Simulation summary

DFT-PBEsol predicts that the (100) surface of PtNiSi [I-4m2] (9.7 Å film) has an average distance from each atom to its closest neighbor of 2.339 Å, a film thickness (nucleus to nucleus) of 7.878 Å and a closest atom–atom distance of 2.292 Å.

MACE-MPA-0 (machine-learned potential) gives monoclinic In$_{3}$AlGaN$_{2}$As$_{3}$ [Cm, #8] a volume per atom of 21 Å^3/atom.

DFT-HSE06 gives a sheet of α-HgI2 [P42/nmc] (3 layers) a computed lowest direct band-gap energy E$_{dir}$ of 2.223 eV. In the lab, bulk HgI2 (tetragonal, P42/nmc) shows a band gap of 2.13 eV (298 K).

PET-OMAD-S+D3(BJ) (machine-learned potential) predicts that the (11$\bar{2}$0) surface plane of wurtzite MgTe (6.9 Å thick film) has a surface energy σ of 0.5 J m-2.

DFT-PBEsol gives the (001) surface of NbS2 [I41/amd] (11.9 Å film) a surface energy σ of 0.6 J m-2.

MACE-MPA-0 (machine-learned potential) gives hexagonal Ti$_{3}$Co$_{3}$Si$_{2}$Ge [P$\bar{6}$, #174] a Debye temperature from elastic wave velocities of 488.5 K.

PBE+D3(BJ) gives hexagonal niobium molybdenum tantalum sulfide (NbMo$_{2}$TaS$_{8}$) [P$\bar{6}$m2, #187] a unit-cell parameter a of 3.226 Å and a lattice parameter c of 23.98 Å.

DFT-PBEsol gives the (001) surface plane of cubic In [I$\bar{4}$3d, #220] (7.3 Å thick film) a surface energy σ of 0.5 J m-2. Experiment gives In (I4/mmm) a mean surface energy of 0.63 J/m² (generally measured just below melting point).

MS2 predicts that tetragonal lithium gallium sulfide (LiGaS$_{2}$) [I$\bar{4}$2d, #122] has a computed lowest direct band-gap energy E$_{dir}$ of 3.340 eV. When LiGaS2 (orthorhombic Pna21) is measured, the band gap is 4.15 eV (single crystal, optical absorption).

DFT-PBE gives a neutral Mg antisite on the Ge site in rhombohedral Mg$_{2}$TiGeO$_{6}$ [R3, #146] (40-atom supercell, elemental reference states) a ΔE$_{f}$ of 2.0 eV.

DFT-PBE gives the (11$\bar{2}$0) surface plane of δ-WN [P$\bar{6}$m2, #187] (7.2 Å thick film) a near-Fermi-level density of states (DOS, window half-width ≈ 0.2 eV) of 0.638 states/eV per atom.

DFT-PBEsol predicts that the (010) surface plane of monoclinic BiSbTe$_{4}$ [C2/m, #12] (9.2 Å thick film) has an average distance from each atom to its closest neighbor of 2.870 Å, a film thickness (nucleus to nucleus) of 7.455 Å and a closest atom–atom distance of 2.815 Å.

PET-MAD-S 1.6 (machine-learned potential) gives Sb4SeSTe4 [Pm] a volume per atom of 32 Å^3/atom.

DFT-PBE gives a thin film exposing the (11$\bar{2}$0) face of cadmium mercury telluride (CdHgTe$_{2}$) (approximately 9 Å thick, {110} in cubic notation, with sulfur replacing the outermost tellurium) a computed lowest direct band-gap energy E$_{dir}$ of 0.592 eV.

SevenNet-l3i5 (machine-learned potential) gives Ni2MnAl [P4/mmm] (remark: doubtful: the cell and its end members may not have kept one structure) a formation energy referenced to the Pm$\bar{3}$m phases of NiAl and NiMn of 1.245 meV per atom.

MACE-MPA-0 (machine-learned potential) gives the (10$\bar{1}$0) surface plane of trigonal scandium indium nitride (Sc$_{2}$InN$_{3}$) [P$\bar{3}$m1, #164] (8.4 Å thick film) a surface energy σ of 2.3 J m-2.

AM05 predicts that tetragonal Cu$_{4}$SbAs [P4mm, #99] has a near-Fermi-level density of states (DOS, window half-width ≈ 0.4 eV) of 0.317 states/eV per atom.

r2SCAN+rVV10 gives a freestanding sheet of monoclinic TiSnS$_{3}$Se [Pm, #6] (2 layers thick) a near-Fermi-level density of states (DOS, window half-width ≈ 0.2 eV) of 0.105 states/eV per atom.

DFT-PBE predicts that the (010) surface plane of orthorhombic Pb$_{3}$HgSeTe$_{3}$ [Amm2, #38] (12.1 Å thick film) has an ionization potential (IP) of 4.6 eV.

optB86b-vdW predicts that the (11$\bar{2}$0) surface plane of WC-type TaN (8.8 Å thick film) has a computed band gap of 0.0 eV. Experiment gives bulk TaN (ε, hexagonal, P-62m) a band gap of 0 eV (a metal, no gap).

DFT-PBEsol predicts that the (100) surface plane of tetragonal aluminum gallium arsenide (Al$_{2}$GaAs$_{3}$) [I$\bar{4}$m2, #119] (8.0 Å thick film) has a surface energy σ of 0.8 J m-2.

PBE+D3 gives a (100) film of Sr4As2O (about 7 Å thick (on the ordered crystal's own axes), with Ba for the outermost Sr) a work function φ of 2.6 eV.

r2SCAN+rVV10 predicts that monoclinic HfSnS$_{2}$Se$_{2}$ [P2/m, #10] (remark: doubtful: it includes the strain energy of another functional's geometry) has a formation energy of -1.1 eV per atom.

DFT-PBE gives the (001) surface of In2MoO6 [P42/mnm] (4.8 Å film) an average distance from each atom to its closest neighbor of 1.978 Å, a film thickness (nucleus to nucleus) of 2.928 Å and a closest atom–atom distance of 1.932 Å.